Crystal; Space group; System; Theory; Remark; Result; lab value
tetragonal SrAl4; I4/mmm; under uniaxial strain of +3% in the [001] direction, other dimensions fixed; GGA-PBE; doubtful; density of states within about 0.2 eV of the Fermi energy 0.262 states/eV per atom; -
monoclinic ordered Hf0.5Zr0.5GeO4; C2/m; +1.5% axial strain in the [010] direction; MACE-MPA-0 (machine-learned potential); -; average volume per atom 11.4 A^3/atom; -
monoclinic ordered Ta0.25Nb0.75As0.5P0.5; Cm; -; GGA-PBE; -; "minimum distance from Nb to its nearest neighbors 2.535 Å; distance from Nb to its farthest first-shell neighbor 2.629 Å"; -
wurtzite BeTe; P63mc; -; GFN1-xTB (tight binding); -; stiffness matrix element C44 49.71 GPa; -
K4ZnP2; R-3m; +1% biaxial strain in the (0001) plane; r2SCAN meta-GGA; -; static dielectric constant 8.0; -
orthorhombic ordered Cd0.5Zn0.5S0.5Se0.5; Pmc21; +1.2% axial strain in the [010] direction; PBE0@PBE; -; computed energy gap 2.71 eV; Cd0.5Zn0.5S0.5Se0.5 (wurtzite, P63mc): band gap 2.45 eV (film, 300 K, optical transmission)
hexagonal close-packed Rh; -; -1% axial strain in the [0001] direction; GFN1-xTB (tight binding); -; average volume per atom 14.4 A^3/atom; unstrained Rh (Fm-3m): volume 13.75 Å³/atom (diffraction)
trigonal BiNbTe2; P-3m1; -; LAK; -; "density of states within about 0.2 eV of the Fermi energy 0.891 states/eV per atom; average Fermi velocity 3.593 10⁵ m/s"; -